Task: estimate the GGA-PBEsol result for trigonal ordered Al0.5Ga0.5N (P3m1).
Answer: calculated maximum gap around the Fermi energy 2.839 eV and calculated E_gap (HOMO-LUMO) 2.839 eV

Q: What does HSE give for hexagonal tin(IV) oxide (SnO2) (P6222)?
A: The formation energy is -1.3 eV atom⁻¹.
Experiment gives SnO2 (tetragonal, P42/mnm) a formation enthalpy of -580.7 kJ/mol (298 K).

Task: estimate the HISS result for the Cr_B^{0} defect in tetragonal Cr3B2 (P4/mbm) (supercell size: 30 atoms).
Answer: DOS near EF (about ±0.4 eV) 0.361 states/eV per atom

Q: What does HSE give for a (100)-oriented surface of monoclinic Na3VBr6 (C2) (d_slab = 6.7 Å)?
A: The largest on-site spin moment is 1.897 μB.

Q: What does r²SCAN give for a (100)-oriented surface of tetragonal Zr2Sb (I4/mmm) (d_slab = 6.1 Å)?
A: The average nearest-neighbor distance ⟨dNN⟩ is 2.906 angstrom, the z_max − z_min of the slab's atomic positions is 4.268 angstrom and the shortest interatomic distance is 2.822 angstrom.

Task: estimate the mBEEF result for a neutral Ga vacancy (3-fold site) in Ga2Al4N3P3 (P3m1) (48-atom cell) (remark: doubtful: the moment doesn't fit the electron count, so bands are partly filled on this k-mesh).
Answer: total spin magnetic moment of the cell 2 μB and largest on-site spin moment 0.484 μB

Task: estimate the HSE result for a (001)-oriented surface of orthorhombic CsHg2GaSe4 (I222) (d_slab = 9.1 Å).
Answer: electron affinity χ 3.4 eV

Task: estimate the r²SCAN result for Ni substituting for Co in NbIrCo4 (F-43m) (1 in 16).
Answer: energy of substitution 0.1 eV

Task: estimate the r²SCAN result for the (11-20) surface of SrMgPd2 (R-3m) (13.5 Å film).
Answer: electron work function 3.5 eV

Q: What does PET-OMat-S (machine-learned potential) give for the (110) surface of WCo5Al4 (P4/mmm) (5.9 Å film)?
A: The surface energy σ is 2.3 J/m².

Task: estimate the HSE result for the Pt_Mo defect in monoclinic molybdenum monoboride (MoB) (C2/c) (substituted fraction x = 1/14).
Answer: energy of substitution 2.0 eV

Q: What does r2SCAN+rVV10 give for a (10-10)-oriented surface of hexagonal MoNi5 (P-62m) (d_slab = 7.5 Å)?
A: The electron work function is 4.9 eV.

Task: estimate the HSE result for the V_Sc^{0} defect in tetragonal ordered Sc0.2Al0.8N (I-4m2) (supercell size: 50 atoms).
Answer: calculated maximum gap around the Fermi energy 1.447 eV, calculated E_gap (HOMO-LUMO) 1.108 eV, total spin magnetic moment of the cell 3 μB and largest on-site spin moment 0.544 μB
In experiments on Sc0.2Al0.8N (wurtzite, P63mc), the band gap is 5.4 eV (film, optical absorption).

Task: estimate the GW (G₀W₀@r2SCAN) result for rhombohedral ordered Ba2Si0.5Ge0.5 (R-3m).
Answer: calculated direct gap Eg,dir 0.257 eV

Task: estimate the HSE result for D019 titanium trialuminide.
Answer: DOS near EF (about ±0.4 eV) 0.379 states/eV per atom

Q: What does DFT-LDA give for MgScGaSe4 (P222)?
A: The volume per atom is 26 A^3/atom.

Task: estimate the GGA-PBEsol result for orthorhombic Sc6Ru5Ge (Immm).
Answer: formation energy -0.6 eV atom⁻¹

Task: estimate the WC result for hexagonal TaSnSe2 (P63/mmc) (remark: doubtful).
Answer: DOS near EF (about ±0.4 eV) 0.395 states/eV per atom

Q: What does BEEF-vdW give for the Pb_Ge defect in cubic V6AlGe (Pm-3) (substituted fraction x = 1/4)?
A: The DOS near EF (about ±0.4 eV) is 1.375 states/eV per atom, the DOS spin polarization near EF is -0.15 %, the total spin magnetic moment of the cell is 0.127 μB and the largest on-site spin moment is 0.005 μB.

Task: estimate the GGA-PBEsol result for orthorhombic Sc2Ni2Si (Immm).
Answer: volume per atom 15 A^3/atom

Q: What does HSE06+D3(BJ) give for 4H-gallium monoselenide?
A: The calculated maximum gap around the Fermi energy is 1.732 eV and the calculated E_gap (HOMO-LUMO) is 1.732 eV.
Experimentally, GaSe (P63mc) has a band gap of 2.3 eV (film, 3 layers, 77 K, scanning tunnelling spectroscopy).

Task: estimate the HSE06+D3(BJ) result for Te substituting for S (site 2 of 2) in ZrSSe (Pmn21) (12.5% Te).
Answer: calculated maximum gap around the Fermi energy 0.705 eV and calculated E_gap (HOMO-LUMO) 0.705 eV
In the lab, ZrSSe (P-3m1) shows a band gap of 1.46 eV (single crystal, n-type, approximate).

Task: estimate the BEEF-vdW result for the V_Zn^{0} defect (site 3 of 3) in orthorhombic Sr4Zn3Ga (Pmm2) (supercell size: 32 atoms).
Answer: DOS near EF (about ±0.4 eV) 0.836 states/eV per atom

Q: What does GGA-PBEsol give for monoclinic Hf8C2N3 (C2/m)?
A: The calculated band-gap energy is 0.0 eV.